Simulation summary

MnLiAs in P4/nmm by GGA-PBEsol -> lattice parameter a 4.074 Å, unit cell dimension c 6.070 Å, ρ_calc 4.510 g cm⁻³, mean nearest-neighbour distance 2.518 Å; vs measured: a = 4.263, c = 6.179 Å (diffraction), density = 4.02 g/cm³ (LiMnP type, measured density)